How well do first-principles methods describe Sm4Co3Ga16 (P4/mmm)?

Volume
- calculated, DFT-PBE: 18.12 Å³/atom
- calculated, DFT-r2SCAN: 17.57 Å³/atom
- measured: 17.81 Å³/atom (293 K, diffraction)

Lattice constant c
- calculated, DFT-PBE: 11.27 Å
- measured: 11.149 Å (single crystal, single-crystal X-ray diffraction)

Lattice constant a
- calculated, DFT-PBE: 6.083 Å
- measured: 6.062 Å (293 K, diffraction)